NaOsO3 (space group Pnma) / PBE / bulk elastic modulus: 153 GPa; vs expt.: bulk modulus 152 GPa (orthorhombic perovskite, synchrotron XRD compression to 41 GPa)
cooperite (platinous sulfide) / HSE06+D3 / average volume per atom: 18.0 Å³/atom; vs expt.: volume 18.36 Å³/atom (diffraction)
SrBaPI (space group R-3m), gap: G0W0, wavelength: 450, thickness: 500 / r2SCAN / calculated E_P at the smallest direct gap: 0.37 eV
GdBaAgTe3 (space group Cmcm) / r2SCAN+rVV10 (remark: the magnetic order is undecided) / magnetic moment: 0.00 μB per atom